DFT results

Compound, Symmetry, System, Method, Remark, Result, expt.
Zn6S2Te3Se, P1, -, DFT-LDA, -, enthalpy of formation -0.48 eV/atom, -
NaAuS, Cmcm, -, r²SCAN+D4, -, theoretical minimum direct energy gap 2.659 eV, -
TiSi2-type RuAl2, -, -, PBEsol+DMFT, -, maximum long-time d-shell magnetic moment in the paramagnetic phase 0.000 μB; instantaneous d-shell moment (maximum over sites) 1.403 μB, -
Ag2HgSnSe3S, Cm, -, r²SCAN, -, mean atomic volume 27.2 Å3/atom, -
LaCa, R-3m, -, GGA-PBEsol, -, resistivity–mean free path product in the basal plane 11.08 10⁻¹⁶ Ω m²; ρ0 × λ (∥ c) 14.95 10⁻¹⁶ Ω m², -
GeSi7, R3m, in the SnSi7 lattice, HSE, -, theoretical band gap 1.19 eV, -
Cr4Pd, Fmmm, on the lattice of V4Pd, r²SCAN, without LO-TO splitting, maximum zone-center phonon frequency (no LO-TO splitting) 269 1/cm, -
Sr2Ca2Bi2S, I4/mmm, uniaxial [001] strain of -1.5%, HSE, -, theoretical minimum direct energy gap 1.156 eV; energy difference ΔE with respect to the unstrained lattice 1.999 meV per atom; uniaxial stress σ (positive in tension) -1.279 GPa, -
NaLi2O3, R32, -, AM05, -, average high-frequency dielectric constant 2.789; orientationally averaged refractive index in the long-wavelength limit 1.670; birefringence Δn (ne − no) 0.272, -
Hf2InN, R-3m, -, HSE, -, mean atomic volume 16.8 Å3/atom, -
Zn5S4Se, I-4, -, PET-OMAD-S (machine-learned potential), -, enthalpy of formation -0.79 eV/atom, -
SO3, P21/c, biaxially strained by +1.5% in the (001) plane, r²SCAN+D3(BJ), -, cell parameter a 6.189 Å; b 4.107 Å; unit-cell edge length c 8.932 Å; volumetric mass density 2.506 g cm⁻³; mean nearest-neighbour (NN) spacing 1.463 Å; shortest O nearest-neighbour distance 1.408 Å, "SO3 (P21/c): a = 6.2, b = 4.06, c = 9.31 Å (X-ray diffraction, on the paper's own axes); unstrained SO3 (asbestos-like form, P21/c): density 2.42 g/cm³"